Calculated properties

According to SCAN, Zr2CS MAX phase in P63/mmc (at 2.5 GPa) has a theoretical band gap of 0.00 eV. In the lab, Zr2CS (211 MAX phase, hexagonal, P63/mmc) at ambient pressure shows a band gap of 0 eV (metallic, no gap). At the PW91 level, LiAgNb2O6 in R3 ((0001) plane strained biaxially by +3.6%) shows a theoretical band gap of 2.46 eV. At the LDA+SOC level, Al3Ga3N4As2 in P3m1 shows a theoretical band gap of 0.00 eV. At the TASK level, ZrCoP in F-43m shows a theoretical band gap of 1.60 eV. According to PBE, AgSc2S4 in I4/mmm has a theoretical band gap of 0.00 eV. At the HSE06@PBE level, KNaSe in Pnma shows a theoretical band gap of 3.06 eV. According to LDA, Sc3InN4 in C2/m (-1% biaxial strain in the (001) plane) has a theoretical band gap of 0.89 eV. At the GW (G₀W₀@PBE) level, Ga3AlN4 in Pm (at 4 GPa) shows a theoretical band gap of 3.85 eV. In experiments on Al0.25Ga0.75N (alloy, amorphous), the optical gap is 4.1 eV (film, from transmission cutoff near 300 nm, UV-visible transmission).